monoclinic SrTe₂F₁₀ (space group C2/c) was studied in r2SCAN+rVV10, where its cell volume per atom equals 13.8 A^3/atom.
Within DFT-r2SCAN, the random-alloy phase of ScₓZr₁₋ₓIr₃B₄ (x = 0.75) (space group P6₃/m) is found to have a cell volume per atom of 10.8 A^3/atom.
A random alloy of NbS1.5Se1.5 (space group P21/m) was studied in r2SCAN+rVV10, where its cell volume per atom equals 20.4 A^3/atom.
Within DFT-r2SCAN, the random-alloy phase of MgₓCa₁₋ₓS (x = 0.246) (space group Fm-3m) is found to have a cell volume per atom of 21.8 A^3/atom.
Within r2SCAN+U, the random-alloy phase of Bi₂Fe₂.₅Al₁.₅O₉ (space group Pbam) is found to have a cell volume per atom of 13.0 A^3/atom.
Within r2SCAN+rVV10, trigonal Al₂Se₃ (space group P3m1) is found to have a cell volume per atom of 23.0 A^3/atom. Experimentally, Al2Se3 (Cc) has a volume of 24.63 Å³/atom (diffraction).
A random alloy of Mg0.875Cr0.125S (space group Fm-3m) was studied in DFT-r2SCAN, where its cell volume per atom equals 17.5 A^3/atom.
The random-alloy phase of Cr₂.₂₅Fe₀.₇₅C (space group Pnma) was studied in DFT-r2SCAN, where its cell volume per atom equals 9.7 A^3/atom.
The random-alloy phase of ScₓV₁₋ₓN (x = 0.75) (space group Fm-3m) was studied in DFT-r2SCAN, where its cell volume per atom equals 10.7 A^3/atom.
Within r2SCAN+rVV10, trigonal HoTmGeBr₂ (space group P3m1) is found to have a cell volume per atom of 27.8 A^3/atom.
Within DFT-r2SCAN, a random alloy of Y5Ge0.75Ga2.25 (space group P63/mcm) is found to have a cell volume per atom of 26.1 A^3/atom.
The random-alloy phase of ZnGeₓSi₁₋ₓAs₂ (x = 0.107) (space group I-42d) was studied in DFT-r2SCAN, where its cell volume per atom equals 21.6 A^3/atom.